crystal & space group & case & theory & remark & result & experimental value \\
\hline
Li$_2$Pt$_5$Zn$_5$ & Cmm2 & -1.5% (001) biaxial strain & DFT (PBE) & - & density of states within about 0.4 eV of the Fermi energy 0.339 states/eV per atom & - \\
WMoTe$_4$ & - & nanosheet, +0.8% in-plane biaxial strain & hybrid DFT (HSE06) & - & ionization potential 5.14 eV & - \\
Co$_2$Pt$_2$TiGe & P-6m2 & - & DFT (PBE) & - & magnetic moment per atom 0.33 μB per atom & - \\
TlCrS$_2$ & R-3m & - & DFT (PBE) & not the ground state; doubtful & density of states within about 0.4 eV of the Fermi energy 0.583 states/eV per atom & - \\
InB$_5$P$_6$ & Amm2 & - & PET-OMAD-S (machine-learned potential) & doubtful: it includes the strain energy of another functional's geometry & formation energy from the elements 0.30 eV per atom & - \\
CrS$_2$ & P-3m1 & -2.4% [1-100] uniaxial strain & DFT (LDA) & - & density of states within about 0.2 eV of the Fermi energy 0.711 states/eV per atom; mean magnitude of the group velocity on the Fermi surface 2.547 10⁵ m/s; spin polarization around the Fermi energy 79.98 %; maximum site-projected spin moment 2.124 μ_B & - \\
CrMnO4 & Cmmm & -2.25% uniaxial strain along [100] & DFT (PBE) & - & average volume per atom 9.3 Å³ per atom & unstrained CrMnO4 (Cmcm): volume 12.84 Å³/atom (298 K, diffraction) \\
In$_4$Ga$_3$AlN$_8$ & Pm & +2% (001) biaxial strain & DFT (PBE) & - & average volume per atom 14.0 Å³ per atom & - \\
MoSSe & Cm & - & vdW-DF2 & doubtful & electron effective mass m* 0.65 m_0 & - \\
CSi$_5$ & Amm2 & - & DFT (r2SCAN) & - & average volume per atom 16.7 Å³ per atom & - \\
Al$_2$PSb & P3m1 & - & DFT (PBEsol) & - & formation energy from the elements -0.26 eV per atom & - \\
BaSrHfZrO$_6$ & P4$_2$/mmc & - & DFT (PBEsol) & - & average volume per atom 14.2 Å³ per atom & - \\
ZrTiGe$_2$ & Pmma & - & MACE-MPA-0 (machine-learned potential) & doubtful & formation energy from the elements -0.51 eV per atom & - \\
ZrTiTaN3 & P-3m1 & P-3m1 order with 0% unlike pairs & PET-MAD-S 1.6 (machine-learned potential) & - & average volume per atom 10.8 Å³ per atom & - \\
YScGaN$_3$ & P3m1 & +1.5% equibiaxial strain in (0001), other strain components zero & DFT (PBE) & - & electron effective mass m* 0.39 m_0 & - \\
Cd$_2$HgF$_6$ & P-3m1 & +3% (0001) biaxial strain & GW (G₀W₀@PBE) & - & calculated band gap 3.96 eV & - \\
CoCu & Fd-3m & - & PET-OMat-S (machine-learned potential) & - & bulk modulus K 169 GPa & - \\
SbNbC$_2$ & - & nanosheet, uniaxial strain ε$_{yy}$ = +1.2%, y in-plane and ⊥ shortest lattice vector & DFT (PBE) & - & calculated band gap 0.73 eV & - \\
CrNbO$_4$ & Cmmm & - & MACE-MPA-0 (machine-learned potential) & without LO-TO splitting & ω$_{max}$(Γ) 779 cm⁻¹ & - \\
Na4Zn4AsP3 & P-43m & - & HSE06@PBE & - & calculated band gap 0.96 eV & - \\
zinc-blende TaC & - & - & r2SCAN+rVV10 & - & formation energy from the elements -0.22 eV per atom & TaC (Fm-3m): formation enthalpy -144.1 kJ/mol, or -0.7467 eV/atom (compiled thermochemical value) \\
InGa$_2$PAs$_2$ & Imm2 & -3% (001) biaxial strain & HSE06@PBE & - & calculated band gap 1.18 eV & - \\
SnSiTe & P4/nmm & +1.6% biaxial strain in the (001) plane & r2SCAN+rVV10 & - & lattice parameter a 3.793 Å; unit-cell parameter c 10.61 Å; volumetric mass density 5.968 g/cm^3; mean nearest-neighbour (NN) spacing 2.917 Å; shortest Te nearest-neighbour distance 3.034 Å; longest Te–X distance (X = first-shell neighbor) 3.034 Å & - \\
ScIn$_2$Bi$_2$As & P-6m2 & - & TPSS & - & calculated band gap 0.00 eV & - \\